Calculated properties

HSEsol predicts that 2H-tungsten diselenide has an atomic volume of 20.5 A^3/atom. Measurements on it find a volume of 20.26 Å³/atom (diffraction).
B3LYP predicts that NaH3Se2O6 (P21/c) (on the r2SCAN structure) has a calculated Eg^dir of 6.30 eV. Experimentally, it has an optical gap of 4.9 eV (single crystal, 298 K, approximate value, optical absorption edge).
PBE0 gives Ti2AlC MAX phase a C33 of 304 GPa, a C44 of 124 GPa and a C66 of 121 GPa.
r2SCAN+D4 predicts that FeAl2O4 (Fd-3m) has a spin contribution to the Fe magnetic moment of 3.23 μB.
vdW-DF2 gives β-ruthenium tetraphosphide a lattice parameter along the a axis of 4.894 Å, a b-axis length of 7.402 Å, a c of 7.804 Å, an α of 110.93 deg, a β angle of 90.36 deg and an interaxial angle gamma of 100.66 deg. Measurements on RuP4 (P-1) find a = 4.713 Å (diffraction, on the paper's own axes).
GGA-PBEsol predicts that L12 TaRh3 (Pm-3m) has an E_f of -0.62 eV per atom.
HSEsol predicts that CdIn2S4 (Fd-3m) has a calculated Eg^dir of 2.43 eV. As measured, it has a smallest direct gap of 2.62 eV (spinel, 300 K, allowed transition, optical).
BLYP gives Mn2 Mo3 O8 (P63mc) a magnetization M of 0.00 μ_B/atom.
AFQMC, under hydrostatic pressure gives zinc-blende CdS (F-43m) (on the r2SCAN structure) (remark: in a supercell of 8 atoms, carried to the infinite crystal by the RPA) an incompressibility of 66 GPa. As measured, CdS (P63mc) has a bulk modulus of 59 GPa.
MS2 predicts that indium monotelluride-II has an atomic volume of 29.2 A^3/atom. As measured, it has a volume of 29.22 Å³/atom (diffraction).
r2SCAN+rVV10 predicts that potassium hydroxide (P21/c) has a lattice parameter along the a axis of 5.533 Å, a b-axis length of 3.946 Å, a c of 7.776 Å and a β angle of 110.77 deg. Experiment gives it a = 5.947 Å (77 K, neutron powder diffraction, on the paper's own axes).
vdW-DF2 predicts that kagome iron germanide has an E_f of 0.07 eV per atom.
r2SCAN+rVV10, corrected for spin-orbit coupling gives Bi12TiO20 (I23) an E_f of -1.39 eV per atom.
MS2 gives B2 CoAl (Pm-3m) a C33 of 308 GPa, a C44 of 157 GPa and a C66 of 157 GPa.
SCAN gives orthorhombic silicon diselenide (Ibam) a lattice parameter along the a axis of 6.231 Å, a b-axis length of 9.775 Å and a c of 5.876 Å. Measurements on it find a = 5.998, b = 9.669, c = 5.851 Å (diffraction, on the paper's own axes).
PBE+D3 gives β-AgI (P63mc) an atomic volume of 34.4 A^3/atom. When it is measured, the volume is 34.03 Å³/atom (diffraction).
r2SCAN+rVV10, corrected for spin-orbit coupling predicts that clausthalite (lead selenide) has an E_f of -0.56 eV per atom. As measured, it has a formation enthalpy of -102.9 kJ/mol, or -0.5332 eV/atom (298 K).
PBE0 gives hexagonal sodium antimonide an atomic volume of 29.1 A^3/atom. Measurements on it find a volume of 29.48 Å³/atom (diffraction).
vdW-DF2 gives Sc5Ge3 (P63/mcm) an E_f of -0.71 eV per atom.
LAK gives PbCrO4 (P21/c) (on the r2SCAN structure) a calculated Eg^dir of 2.27 eV. Experimentally, it has a band gap of 2.3 eV.
r2SCAN+rVV10 gives YNiGe3 (Cmmm) an E_f of -0.63 eV per atom.
rVV10 predicts that hexagonal zinc sulfide has a lattice parameter along the a axis of 3.852 Å and a c of 6.330 Å. In experiments on ZnS (P63mc), a = 3.814, c = 6.258 Å (wurtzite, 298 K).
r2SCAN+D3 predicts that zinc arsenide (P42/nmc) has a lattice parameter along the a axis of 8.262 Å and a c of 11.648 Å. As measured, it has a = 8.32, c = 11.76 Å (Zn3P2 type).
HSE06 hybrid DFT gives Ag2 Sc1 (I4/mmm) a lattice parameter along the a axis of 3.545 Å and a c of 8.983 Å. When it is measured, a = 3.519, c = 8.992 Å (MoSi2 type).
BEEF-vdW gives orthorhombic heptachromium tricarbide an E_f of -0.07 eV per atom. In the lab, it shows a formation enthalpy of -149.2 kJ/mol, or -0.1546 eV/atom (298 K, adiabatic oxygen combustion calorimetry).
optB86b-vdW predicts that Ge1 P4 Rb4 Se12 (Pca21) has an E_f of -0.55 eV per atom.
r2SCAN+U, Reuss's bound at 300 K predicts that uranium dioxide (Fm-3m) has an incompressibility of 193 GPa. In the lab, it shows a bulk modulus of 209 GPa (uraninite, 298 K, adiabatic).
PBE+D3 predicts that fluorite-type barium fluoride has an atomic volume of 19.9 A^3/atom. In the lab, it shows a volume of 19.86 Å³/atom (diffraction).
MS2 gives ceria (CeO2) (Fm-3m) an incompressibility of 193 GPa. In the lab, it shows a bulk modulus of 220 GPa (powder, high-pressure synchrotron X-ray diffraction).
BLYP gives Cs2 Hg6 S7 (P42nm) a lattice parameter along the a axis of 14.797 Å and a c of 4.374 Å. In experiments on it, a = 13.958, c = 4.159 Å (tetragonal).
r2SCAN+U, with HSE06's ε∞ gives rutile-type manganese(II) fluoride (remark: with the DFT code's ε∞) a low-frequency dielectric constant of 7.2.
optB88-vdW gives zircon-type erbium orthovanadate an atomic volume of 13.2 A^3/atom. Measurements on it find a volume of 13.17 Å³/atom (diffraction).